Simulation summary

Calculations on Cu₂ZnGeTeS₃ (Cm, No. 8) with HSE yield a calculated Eg (direct) of 1.17 eV and a calculated Eg^SOC of 1.15 eV.
With HSE, we obtain for Cu₂CdGeTeSe₃ (Cm, No. 8) a calculated Eg (direct) of 0.80 eV.
With HSE, we obtain for Rb₂Ba₂O₃ (R-3m, No. 166) a calculated Eg (direct) of 2.09 eV.
Calculations on Sr₃Sc₂O₆ (I4/mmm, No. 139) with HSE yield a calculated Eg (direct) of 4.04 eV.
With HSE, we obtain for π-erbium borate (remark: 4f levels left out) a calculated Eg (direct) of 7.45 eV.
With HSE, we obtain for magnesium tin nitride (Pmc2₁, No. 26) a calculated Eg (direct) of 2.13 eV. Experiment gives MgSnN2 (alloy, Fm-3m) a band gap of 2.3 eV.
Calculations on LiCu2AsS4 (I-42m) with HSE yield a calculated Eg (direct) of 1.78 eV.
Calculations on LaAs5O9 (Cm) with HSE yield a calculated Eg (direct) of 2.82 eV.